Formula & Space group & System & Method & Result & expt. \\
\hline
InCu3O2 & R-3m & - & DFT (PBEsol) & a-axis lattice constant 5.704 angstrom; volumetric mass density 6.081 g/cm3; average nearest-neighbor distance 1.947 angstrom & - \\
MoCoCu₂ & No. 38 & - & DFT (PBE) & a-axis lattice constant 4.294 angstrom; b-axis lattice constant 5.137 angstrom; length of lattice vector c 9.153 angstrom; volumetric mass density 9.277 g/cm3; average nearest-neighbor distance 2.539 angstrom; shortest Co–neighbor distance in the first coordination shell 2.569 angstrom & - \\
In₂Ga₃Al₃N₈ & No. 8 & +0.5% uniaxial strain along [001] & DFT (PBE) & a-axis lattice constant 21.95 angstrom; b-axis lattice constant 3.258 angstrom; length of lattice vector c 5.726 angstrom; volumetric mass density 5.301 g/cm3; average nearest-neighbor distance 1.949 angstrom; shortest In–neighbor distance in the first coordination shell 2.105 angstrom & - \\
Pd₄GeSi₃ & No. 6 & -3% biaxial strain in the (010) plane & r2SCAN meta-GGA & a-axis lattice constant 5.453 angstrom; b-axis lattice constant 3.630 angstrom; length of lattice vector c 5.988 angstrom; volumetric mass density 8.163 g/cm3; average nearest-neighbor distance 2.424 angstrom; shortest Pd–neighbor distance in the first coordination shell 2.405 angstrom & - \\
Hf₃Mo₃C₂N₄ & No. 156 & -0.75% biaxial strain in the (11-20) plane & DFT-LDA & a-axis lattice constant 2.957 angstrom; length of lattice vector c 16.82 angstrom; volumetric mass density 11.70 g/cm3; average nearest-neighbor distance 2.190 angstrom; shortest C–neighbor distance in the first coordination shell 2.157 angstrom; longest C bond length in the first coordination shell 2.288 angstrom & - \\
HfNF & No. 2 & - & DFT (PBE) & a-axis lattice constant 5.574 angstrom; b-axis lattice constant 5.612 angstrom; length of lattice vector c 5.787 angstrom; volumetric mass density 8.513 g/cm3; average nearest-neighbor distance 2.069 angstrom; shortest F–neighbor distance in the first coordination shell 2.100 angstrom & - \\
LiNiGe₂O₆ & No. 21 & - & PBE+U & a-axis lattice constant 5.568 angstrom; b-axis lattice constant 9.653 angstrom; length of lattice vector c 5.798 angstrom & - \\
La₂AlRuO₆ & No. 123 & at 3 GPa & DFT-LDA & a-axis lattice constant 3.808 angstrom; length of lattice vector c 7.600 angstrom; volumetric mass density 7.560 g/cm3; average nearest-neighbor distance 2.033 angstrom; shortest Al–neighbor distance in the first coordination shell 1.819 angstrom; longest Al bond length in the first coordination shell 1.904 angstrom & - \\
W2SeTe3 & P3m1 & at 3 GPa & PBE+D3(BJ) & a-axis lattice constant 3.401 angstrom; length of lattice vector c 13.15 angstrom; volumetric mass density 10.45 g/cm3; average nearest-neighbor distance 2.650 angstrom; shortest W–neighbor distance in the first coordination shell 2.544 angstrom; longest W bond length in the first coordination shell 2.710 angstrom & - \\
Co₄HfZrSi₄ & No. 65 & +3% uniaxial strain along [010] & DFT (PBE) & a-axis lattice constant 5.241 angstrom; b-axis lattice constant 9.925 angstrom; length of lattice vector c 5.240 angstrom; volumetric mass density 7.527 g/cm3; average nearest-neighbor distance 2.379 angstrom; shortest Zr–neighbor distance in the first coordination shell 2.881 angstrom & - \\
In₃Al₂BN₆ & No. 157 & +1% uniaxial strain along [0001] & DFT (PBE) & a-axis lattice constant 5.610 angstrom; length of lattice vector c 5.443 angstrom; volumetric mass density 5.521 g/cm3; average nearest-neighbor distance 1.835 angstrom; shortest Al–neighbor distance in the first coordination shell 1.855 angstrom; longest Al bond length in the first coordination shell 2.055 angstrom & - \\
Ge₃Si₃N₈ & No. 159 & - & r2SCAN meta-GGA & a-axis lattice constant 7.957 angstrom; length of lattice vector c 5.785 angstrom; volumetric mass density 4.336 g/cm3; average nearest-neighbor distance 1.760 angstrom; shortest N–neighbor distance in the first coordination shell 1.732 angstrom; longest N bond length in the first coordination shell 1.863 angstrom & - \\
Sr₃GaVO₇ & No. 107 & - & PBE+U & a-axis lattice constant 3.865 angstrom; length of lattice vector c 21.18 angstrom & - \\
Pt₃Ni₄Ge₃Si & No. 156 & -0.8% biaxial strain in the (0001) plane & r2SCAN meta-GGA & a-axis lattice constant 3.868 angstrom; length of lattice vector c 12.08 angstrom; volumetric mass density 11.31 g/cm3; average nearest-neighbor distance 2.395 angstrom; shortest Ni–neighbor distance in the first coordination shell 2.270 angstrom; longest Ni bond length in the first coordination shell 2.884 angstrom & - \\
Cu₆InBi & No. 25 & - & DFT (PBE) & a-axis lattice constant 4.263 angstrom; b-axis lattice constant 5.677 angstrom; length of lattice vector c 5.141 angstrom; volumetric mass density 9.411 g/cm3; average nearest-neighbor distance 2.615 angstrom; shortest In–neighbor distance in the first coordination shell 2.780 angstrom & - \\
selenium (Se) & No. 51 & -3% biaxial strain in the (001) plane & r2SCAN+D3(BJ) & a-axis lattice constant 8.035 angstrom; b-axis lattice constant 2.619 angstrom; length of lattice vector c 4.370 angstrom; volumetric mass density 5.704 g/cm3; average nearest-neighbor distance 2.606 angstrom; shortest Se–neighbor distance in the first coordination shell 2.606 angstrom & unstrained Se (grey, P3121): density 4.8 g/cm³ (298 K) \\
LaZn2Pt3 & Cmmm & -0.8% uniaxial strain along [010] & DFT (PBEsol) & a-axis lattice constant 5.268 angstrom; b-axis lattice constant 9.281 angstrom; length of lattice vector c 4.341 angstrom; volumetric mass density 13.38 g/cm3; average nearest-neighbor distance 2.691 angstrom; shortest Pt–neighbor distance in the first coordination shell 2.624 angstrom & - \\
BiSbSe3 & R3m & - & PBE+D3(BJ) & a-axis lattice constant 4.085 angstrom; length of lattice vector c 28.24 angstrom; volumetric mass density 6.928 g/cm3; average nearest-neighbor distance 2.865 angstrom; shortest Bi–neighbor distance in the first coordination shell 2.857 angstrom; longest Bi bond length in the first coordination shell 3.057 angstrom & - \\
L12 ScPd₃ & - & - & DFT (PBE) & a-axis lattice constant 4.009 angstrom; volumetric mass density 9.389 g/cm3; average nearest-neighbor distance 2.835 angstrom & a = 3.969 Å (diffraction) \\
PtNiTe₂ & No. 160 & - & PBE+D3(BJ) & a-axis lattice constant 3.881 angstrom; length of lattice vector c 18.93 angstrom; volumetric mass density 10.27 g/cm3; average nearest-neighbor distance 2.539 angstrom; shortest Pt–neighbor distance in the first coordination shell 2.589 angstrom; longest Pt bond length in the first coordination shell 2.610 angstrom & - \\
Hf₂Zr₂NbN₅ & No. 160 & -3% biaxial strain in the (0001) plane & DFT (PBE) & a-axis lattice constant 3.121 angstrom; length of lattice vector c 40.32 angstrom; volumetric mass density 10.29 g/cm3; average nearest-neighbor distance 2.233 angstrom; shortest N–neighbor distance in the first coordination shell 2.213 angstrom; longest N bond length in the first coordination shell 2.289 angstrom & - \\
GaAlO₃ & No. 31 & - & DFT (PBEsol) & a-axis lattice constant 3.060 angstrom; b-axis lattice constant 4.690 angstrom; length of lattice vector c 9.870 angstrom; volumetric mass density 3.393 g/cm3; average nearest-neighbor distance 1.743 angstrom; shortest Al–neighbor distance in the first coordination shell 1.682 angstrom & - \\
C14 Laves phase TiFe₂ & - & -3% biaxial strain in the (0001) plane & DFT (PBEsol) & a-axis lattice constant 4.517 angstrom; length of lattice vector c 7.851 angstrom; volumetric mass density 7.639 g/cm3; average nearest-neighbor distance 2.389 angstrom; shortest Ti–neighbor distance in the first coordination shell 2.662 angstrom; longest Ti bond length in the first coordination shell 2.862 angstrom & unstrained TiFe2 (MgZn2 type (C14), P63/mmc): a = 4.77, c = 7.79 Å \\
cubic perovskite silver niobate & - & - & DFT (PBEsol) & a-axis lattice constant 3.948 angstrom; volumetric mass density 6.715 g/cm3; average nearest-neighbor distance 2.137 angstrom & a = 3.96 Å (cubic Pm-3m, 903 K); AgNbO3 (phase not stated): density 6.8 g/cm³ (theoretical (X-ray) density) \\
YScN₂ & No. 164 & - & DFT (PBEsol) & a-axis lattice constant 3.303 angstrom; length of lattice vector c 16.17 angstrom; volumetric mass density 5.280 g/cm3; average nearest-neighbor distance 2.327 angstrom & - \\
ReMoS₂Te₂ & No. 156 & - & PBE+D3(BJ) & a-axis lattice constant 3.277 angstrom; length of lattice vector c 12.83 angstrom; volumetric mass density 8.369 g/cm3; average nearest-neighbor distance 2.503 angstrom; shortest Mo–neighbor distance in the first coordination shell 2.408 angstrom; longest Mo bond length in the first coordination shell 2.706 angstrom & - \\
Y₆Mn₇Al₁₆ & No. 139 & - & DFT (PBE) & a-axis lattice constant 8.908 angstrom; length of lattice vector c 12.93 angstrom & - \\
Ta₂F & No. 69 & - & DFT (PBEsol) & a-axis lattice constant 3.328 angstrom; b-axis lattice constant 4.319 angstrom; length of lattice vector c 13.10 angstrom; volumetric mass density 13.44 g/cm3; average nearest-neighbor distance 2.064 angstrom & - \\
VMnGa₅ & No. 65 & - & DFT (PBE) & a-axis lattice constant 12.60 angstrom; b-axis lattice constant 12.60 angstrom; length of lattice vector c 2.692 angstrom & - \\
Ge₂As₂Te₅ & No. 164 & -1% biaxial strain in the (0001) plane & rev-vdW-DF2 & a-axis lattice constant 4.112 angstrom; length of lattice vector c 16.84 angstrom; volumetric mass density 6.285 g/cm3; average nearest-neighbor distance 2.904 angstrom; shortest As–neighbor distance in the first coordination shell 2.849 angstrom; longest As bond length in the first coordination shell 3.023 angstrom & unstrained Ge2As2Te5 (trigonal, P-3m1): a = 4.084, c = 17.01 Å, density 6.3 g/cm³ (X-ray density) \\
WTiO4 & Cmmm & -1% biaxial strain in the (010) plane & DFT (PBE) & a-axis lattice constant 6.610 angstrom; b-axis lattice constant 6.946 angstrom; length of lattice vector c 2.840 angstrom; volumetric mass density 7.530 g/cm3; average nearest-neighbor distance 1.977 angstrom; shortest O–neighbor distance in the first coordination shell 1.950 angstrom & - \\
Fe₂Co₄ZnSi & No. 166 & - & DFT (PBEsol) & a-axis lattice constant 3.942 angstrom; length of lattice vector c 19.32 angstrom; volumetric mass density 8.446 g/cm3; average nearest-neighbor distance 2.375 angstrom & - \\